First-principles data

Task: estimate the PBEsol result for LaZnGa [P63/mmc].
Answer: calculated band gap 0.00 eV

Q: What does SCAN+rVV10 give for MgO [P4₂/mnm] (-0.5% uniaxial strain along [110])?
A: The volume is 12.1 Å³ per atom.
In the lab, unstrained MgO (Fm-3m) shows a volume of 9.34 Å³/atom (diffraction).

Q: What does PET-OMat-S (machine-learned potential) give for Ir2BiSbP2 [P21]?
A: The energy of formation is -0.46 eV per atom.

Q: What does HSE06+D3(BJ) give for MgThBr₆ [P-31m]?
A: The hole mass (harmonic mean over directions) is 1.500 m_e, the shear modulus (Hill average) is 6.38 GPa, the Young's modulus (Hill average) is 16.62 GPa, the elastic constant C11 is 22.98 GPa, the elastic constant C12 is 5.65 GPa and the elastic constant C13 is 3.24 GPa.

Task: estimate the r2SCAN+D3(BJ) result for ZrSnS4 [P-3m1] (1 + 1 superlattice).
Answer: calculated band gap 1.24 eV

Q: What does PBEsol give for BaMgAu [P4/nmm]?
A: The volume is 28.8 Å³ per atom.

Task: estimate the r2SCAN result for Ti3IrPdIn3 [P-6].
Answer: resistivity from phonons at 300 K (in the basal plane) 163.5 μΩ cm, resistivity from phonons at 300 K (along c) 100.7 μΩ cm, electron-phonon coupling constant λ 0.686 and electrons' mean free path at 300 K 2.056 nm

Q: What does r2SCAN give for MoPt [Pmma] (-2.4% biaxial strain in the (010) plane) (remark: without LO-TO splitting)?
A: The top optical phonon is 242 cm⁻¹.

Q: What does r2SCAN+D3(BJ)-ATM give for TaNb3N4O4 [P1]?
A: The calculated band gap is 2.04 eV.

Q: What does r2SCAN+D3(BJ)-ATM give for BaAgAuF6 [C2]?
A: The volume is 17.0 Å³ per atom.

Task: estimate the vdW-DF-cx result for InAlCl6 [C2] (-0.5% biaxial strain in the (001) plane).
Answer: calculated band gap 3.51 eV

Q: What does PBEsol give for SrZn₃Si [I4mm]?
A: The lowest optical phonon at the zone centre (negative if imaginary) is 93.59 cm⁻¹, the resistivity from phonons at 300 K (in the basal plane) is 13.67 μΩ cm, the resistivity from phonons at 300 K (along c) is 12.98 μΩ cm, the electron-phonon coupling constant λ is 0.353 and the electrons' mean free path at 300 K is 10.75 nm.

Q: What does PET-OMAD-S+D3(BJ) (machine-learned potential) give for CsKCa₂P₂ [P4mm] (remark: without LO-TO splitting)?
A: The top optical phonon is 265 cm⁻¹.

Q: What does r2SCAN give for IrRhAgGa [F-43m] (remark: without LO-TO splitting)?
A: The top optical phonon is 218 cm⁻¹.

Q: What does PBEsol+DMFT give for Sc₂RuZn₂ [I4/mmm]?
A: The calculated band gap is 0.00 eV.

Q: What does HSE06 give for K₃GaP₂O₈ [C2/m]?
A: The calculated band gap is 6.31 eV.

Q: What does PET-MAD-S 1.6 (machine-learned potential) give for InSc₃N₂As₂ [P3m1]?
A: The bulk modulus is 83 GPa.

Task: estimate the PBEsol result for PbZrO₃ [Ima2].
Answer: volume 15.2 Å³ per atom
When PbZrO3 (Pbam) is measured, the volume is 14.27 Å³/atom (100 K, diffraction).

Q: What does LDA give for TiRuPtAl [F-43m] (remark: without LO-TO splitting)?
A: The top optical phonon is 309 cm⁻¹.

Q: What does PET-OMat-S (machine-learned potential) give for CoCuAl [I4mm]?
A: The volume is 11.9 Å³ per atom.

Q: What does MS2 give for AgLaO₂ [R-3m]?
A: The volume is 19.2 Å³ per atom.

Task: estimate the PET-OMat-S (machine-learned potential) result for SrRhZn [P-6m2].
Answer: shear modulus (Hill average) 19.60 GPa, Young's modulus (Hill average) 52.79 GPa, elastic constant C11 103.0 GPa, elastic constant C12 74.49 GPa, elastic constant C13 32.29 GPa and elastic constant C33 66.03 GPa

Task: estimate the r2SCAN result for CuGePAs [R3m].
Answer: density 5.052 g/cm³, mean distance to the nearest neighbour 2.313 Å, lattice constant a 3.774 Å, lattice constant c 19.35 Å and mean distance from the Cu site to its 4 nearest neighbours 2.304 Å

Q: What does WC give for CaHfIr2Al [I-4m2]?
A: The density of states within about 0.2 eV of the Fermi level is 0.494 states/eV per atom.

Task: estimate the r2SCAN-L result for Rh [Fm-3m].
Answer: volume 14.0 Å³ per atom
Measurements on Rh (Fm-3m) find a volume of 13.75 Å³/atom (diffraction).

Q: What does rSCAN give for GaTaO₄ [Cmmm] (+3% uniaxial strain along [100])?
A: The energy relative to the unstrained cell is 16.06 meV/atom and the uniaxial stress, positive in tension is 15.96 GPa.

Q: What does PBEsol give for In2SSe2 [Cc]?
A: The mean electron mass is 0.13 electron masses.

Task: estimate the LDA result for Li2PbGeS4 [I-42m].
Answer: energy of formation -0.92 eV per atom

Task: estimate the HSE06 result for Sn₂GeSi [P3m1] (-0.75% biaxial strain in the (11-20) plane).
Answer: calculated band gap 0.00 eV

Q: What does r2SCAN give for ScTiP₂ [R-3m] (at 10 GPa) (remark: without LO-TO splitting)?
A: The top optical phonon is 410 cm⁻¹.

Task: estimate the r2SCAN+D3(BJ) result for Rb2VF4 [I4/mmm].
Answer: largest spin moment on one atom 2.414 μB

Q: What does PBEsol give for IrBiTe [P2₁3]?
A: The energy of formation is -0.24 eV per atom.